With r²SCAN, we obtain for Mg2ScCr3S8 [R-3m] a phonon MFP at 50% of cumulative κL at 300 K from the Boltzmann transport equation with r2SCAN of 149.4 nm and a r2SCAN BTE 4ph share of heat-carrying phonon scattering at T = 300 K of 4.8 %. With r²SCAN, we obtain for InNbO4 [P2/c] a computed electronic band gap of 3.77 eV. Calculations on AgIn2AsSe2 [I-4m2] with r²SCAN+rVV10 yield a computed electronic band gap of 0.05 eV. Calculations on FeSbSe [P21/c] with r²SCAN+rVV10 yield an a-axis lattice thermal conductivity at 300 K (r2SCAN, phonon BTE) of 17.74 W/m-K, a lattice thermal conductivity along the b axis at 300 K (BTE, r2SCAN) of 16.74 W/m-K, a c-axis lattice thermal conductivity at 300 K from the Boltzmann transport equation with r2SCAN of 17.72 W/m-K, a phonon MFP at 50% of cumulative κL at 300 K from the Boltzmann transport equation with r2SCAN of 97.8 nm, an isotropic average of the lattice thermal conductivity tensor at 300 K without isotopic disorder (phonon Boltzmann equation, r2SCAN meta-GGA) of 17.95 W/m-K and a r2SCAN BTE 4ph share of heat-carrying phonon scattering at T = 300 K of 1.8 %. With r²SCAN, we obtain for B1 LaBi (non-spin-polarized) a V/N of 37.0 Å³ per atom. Calculations on hcp Hf with the bands' velocities (r²SCAN, with PBEsol's spin-orbit correction) yield an ωp (r2SCAN + SOC correction, if any) of 4.10 eV. With r²SCAN+rVV10, we obtain for AgZnGaTe3 (105) [I-42d] (remark: perhaps lowered by a distortion) a surface energy γ of 0.44 J/m^2. Calculations on Ba2HfS4 [I4/mmm] with HSE06+D3 yield a computed electronic band gap of 1.56 eV. With HSE06, we obtain for BaGeTeO6 [P312] a computed min. direct gap of 5.28 eV. Calculations on pseudobrookite Fe2TiO5 with r²SCAN+U with the gap of HSE06, with independent particles yield a film k at 365 nm of 0.00 and a refractive index n of the film at 365 nm of 2.65. With r²SCAN, we obtain for La2Zn17 [R-3m] a total magnetic moment per atom of 0.00 μ_B/atom. Calculations on InGaN2 (120) [Pmc21] with r²SCAN yield a surface energy γ of 1.64 J/m^2. With r²SCAN, we obtain for Gd3Ni6Si2 (110) [Im-3m] a surface energy γ of 1.54 J/m^2. With strained cells' levels (r²SCAN, without spin-orbit coupling), we obtain for skutterudite Ge3Ir2S3 a valence-band deformation potential of 3.7 eV. With r²SCAN, we obtain for ZrTa2C2 [Immm] a computed electronic band gap of 0.00 eV. With r²SCAN, we obtain for Dy5Ru2Te2 [Cmce] a compression modulus of 68 GPa. Calculations on Fe2IrGa [F-43m] with r²SCAN yield a largest atom-resolved magnetic moment of 2.98 μ_B, a magnetisation μ0M of 1.30 T, an abs(P(EF)) of 45 % and a min(E_non-FM) − EFM of 128 meV per magnetic atom. With r²SCAN, we obtain for Ti8Al4C3O [P-3m1] a total magnetic moment per atom of 0.00 μ_B/atom. With HSE06, we obtain for Sr3W2O9 [R-3c] a computed electronic band gap of 4.94 eV. Calculations on CaCu2O2 (101) [P41212] with r²SCAN yield a surface energy γ of 1.03 J/m^2. Calculations on Mo6ZnSi [Pm-3] with r²SCAN yield a ρ of 9.42 g/cc, an energy relative to competing phases of 3 meV/atom, an E_coh of 5.16 eV/atom and a D(EF) of 0.40 per eV per atom. Calculations on La3ScO6 [R-3] with r²SCAN yield a LTC in the direction of easiest heat flow at 300 K from the phonon Boltzmann equation at the r2SCAN level of 5.58 W/m-K. Calculations on Sr2SbH [P4/nmm] with Kwant, on bands from HSE06 with spin-orbit coupling (remark: or more, for an indirect gap, without phonons) yield a zero-bias tunneling resistance of 5 log₁₀ of Ω cm². Calculations on wulfenite (PbMoO4) with r²SCAN+rVV10 yield a V/N of 14.7 Å³ per atom. Experimentally, it has a volume of 14.88 Å³/atom (diffraction). Calculations on Mg2SeS [P-4m2] (temperature: 300) with PBEsol yield a maximum directional κ_lat at T = 300 K from the phonon BTE with PBEsol force constants of 16.06 W/m-K, a κl,avg (300 K, isotopically pure, BTE, PBEsol) of 15.81 W/m-K, a relative contribution of four-phonon processes to the scattering of heat-carrying modes at 300 K, from the Boltzmann transport equation with the PBEsol functional of 13.2 %, a phonon mean free path at 50% cumulative lattice thermal conductivity at 300 K (BTE, PBEsol) of 81.7 nm, a PBEsol lattice thermal conductivity κa at T = 300 K from the Peierls–Boltzmann equation of 16.06 W/m-K and a lattice thermal conductivity along the b axis at 300 K from the Boltzmann transport equation with PBEsol of 16.06 W/m-K. With anisotropic Eliashberg theory in r²SCAN, we obtain for Ba3Pd6In5 [Immm] a superconducting transition temperature from anisotropic Eliashberg theory in r2SCAN, including any correction for spin-orbit coupling of 0.9 K. With r²SCAN, we obtain for the (041) surface of PdCu5Ga2 [Pbam] a work function of 4.80 eV. With r²SCAN, we obtain for Sc2SiTe (001) [I41/amd] a surface energy γ of 0.69 J/m^2. Calculations on MoOF3 [P21/c] with r²SCAN yield a largest atom-resolved magnetic moment of 0.39 μ_B, a magnetisation μ0M of 0.00 T and a min(E_non-FM) − EFM of -31 meV per magnetic atom. Calculations on Li3Ni4TiO8 [C2/m] with r²SCAN, from the optical spectrum yield a Drude plasma energy ħω_p of 1.31 eV. Calculations on C14 Laves phase YRe2 with r²SCAN yield a ΔHf of -0.23 eV/atom. Experiment gives it a formation enthalpy of -32.45 kcal/mol (298 K). With r²SCAN, we obtain for NaBaNb2O6 [P4/mmm] a ΔHf of -2.93 eV/atom.